Computed values

## Cd2Mn2SeTe3 (space group P3m1), on the lattice of Cd2Zn2SeTe3
DFT-LDA results
maximum local spin moment: 4.214 μ_B

## CuCrO2 (space group P63/mmc), +0.75% equibiaxial strain in (0001)
HSE06 hybrid DFT results
maximum local spin moment: 2.898 μ_B
experimental value: CuCrO2 (R-3m): ordered moment 2.8 μB (for Cr, give or take 0.2, the largest moment of an elliptical helix, at 5 K, by neutron diffraction, on a single crystal)

## CuSiO3 (space group Pmma), -0.8% equibiaxial strain in (001)
mBEEF results
remark: not the ground state
maximum local spin moment: 0.716 μ_B

## Ba2CuSi2O7 (space group P-421m), at a pressure of 4 GPa
GGA-PBEsol results
maximum local spin moment: 0.616 μ_B

## Ca3FeN3 (space group Cmcm)
SCAN+rVV10 results
maximum local spin moment: 2.266 μ_B

## Cs3MnO4 (space group I-42m), with the lattice vectors of Cs3ReO4
mTASK results
maximum local spin moment: 2.003 μ_B

## TaMnIr6 (space group P4/mmm), parallel spins
MGGAC results
maximum local spin moment: 3.696 μ_B

## Ta2Fe3Ni (space group R-3m), 120° magnetically ordered state
DFT-LDA results
remark: doubtful: the smearing may have much effect on the result
maximum local spin moment: 0.108 μ_B
total energy with respect to the ferromagnetically initialised state: 72.16 meV per Fe atom

## wolframite-type MnMoO4 (space group P2/c), -2.25% biaxial strain in the (001) plane, other dimensions held
MS-PBEl results
maximum local spin moment: 4.337 μ_B
strain energy Es: 8.338 meV/atom
direction-averaged in-plane stress σip (positive for tension): -5.523 GPa

## CrO (space group P42/mmc), -1.6% biaxial strain in the (001) plane
SCAN0 results
maximum local spin moment: 3.490 μ_B

## ZnCdMnNbO6 (space group P1), spins alternating (100) planes
HISS results
maximum local spin moment: 3.466 μ_B
energy relative to the FM-initialized state: -0.21 meV per Mn atom

## LiOsF6 (space group R-3)
GGA-PBEsol results
maximum local spin moment: 1.347 μ_B

## rhombohedral BiFeO3 (space group R3c), [1-100]–[11-20] shear strain: +3.6%
GGA-PBEsol results
maximum local spin moment: 3.516 μ_B
strain energy Es: 2.147 meV/atom
τ: 1.586 GPa
experimental value: unstrained BiFeO3 (perovskite, R3c): ordered moment 3.7 μB (for Fe, neutron diffraction)

## Mn2CrSe6 (space group C2/m)
HSE06 hybrid DFT results
maximum local spin moment: 3.646 μ_B

## LiLa2RuO6 (space group C2/m), -2.4% equibiaxial strain in (001)
HSE06 hybrid DFT results
maximum local spin moment: 2.105 μ_B
strain energy Es: 11.05 meV/atom
direction-averaged in-plane stress σip (positive for tension): -6.078 GPa
experimental value: unstrained LiLa2RuO6 (P21/c): ordered moment 2.2 μB (powder, for Ru, neutron diffraction)

## Ba2UCoO6 (space group Fm-3m)
HSE06 hybrid DFT results
maximum local spin moment: 2.641 μ_B

## Cs2LiCrH6 (space group P-3m1), FM state
vdW-DF2 results
maximum local spin moment: 2.665 μ_B

## CsCrSb2S7 (space group C2)
r2SCAN+rVV10 results
maximum local spin moment: 2.985 μ_B

## Rb2MnBr4 (space group Fmmm), +1% [001] uniaxial strain
BLYP results
maximum local spin moment: 4.464 μ_B

## V2MoSe4Te2 (space group P3m1)
rVV10 results
maximum local spin moment: 0.974 μ_B

## NiZrO3 (space group R-3), with the lattice vectors of NiTiO3
HSE06 hybrid DFT results
maximum local spin moment: 1.706 μ_B

## Ca2CuF8 (space group C2/m), +1% equibiaxial strain in (010)
HSE06 hybrid DFT results
maximum local spin moment: 0.573 μ_B

## CrNiF6 (space group R-3)
LDA+U results
maximum local spin moment: 1.916 μ_B

## TiMoReS6 (space group P3m1), with the lattice vectors of TiMoReSe6
HISS results
remark: doubtful
maximum local spin moment: 0.032 μ_B